Simulation summary

We ran DFT (PBE) on cubic Si3Sb4 (space group I-43d) and found that its ρ_calc is 4.949 g/cm³, its mean nearest-neighbour distance is 2.651 Å, its lattice parameter a is 9.153 Å and its ⟨d⟩ from the Sb site to its 3 NNs is 2.651 Å. We ran PBE+U on MnHg2VF10 (space group P21/c) and found that its lattice parameter a is 8.010 Å, its unit cell dimension b is 6.614 Å, its lattice parameter c is 9.148 Å and its β (conventional cell) is 116.2 degrees. We ran DFT (PBEsol) on orthorhombic Ti2N2O (space group Cmc21) (-0.75% biaxial strain in the (010) plane) and found that its atomic volume is 16.2 Å³/atom. We ran DFT-LDA on orthorhombic SrHfCo2Ga10 (space group Pmmm) and found that its atomic volume is 16.0 Å³/atom. Experiment gives TaS2 (2H, P63/mmc) at ambient pressure a highest zone-centre phonon of 400 cm⁻¹ (Raman spectroscopy). We ran r²SCAN+D3(BJ) on 3R-tantalum(IV) sulfide (at 2 GPa) (remark: without LO-TO splitting) and found that its maximum zone-center phonon frequency (no LO-TO splitting) is 415 1/cm. When hexagonal Ca3FeN3 (space group P63/m) (-0.5% biaxial strain in the (0001) plane) is calculated with DFT (PBEsol), the N(E) within ~0.4 eV of EF is 0.318 states/eV per atom, the largest local spin magnetic moment μ_spin is 1.698 μB, the strain-induced change in total energy is 0.511 meV/atom and the half-trace of the in-plane stress tensor (compression negative) is -0.941 GPa. When trigonal tin carbide (space group P3m1) is calculated with r²SCAN+rVV10, the theoretical bandgap energy is 0.00 eV. We ran PET-OMat-S (machine-learned potential) on trigonal ordered CoNi3Si1.5Ge0.5 (space group P3m1) and found that its atomic volume is 11.1 Å³/atom.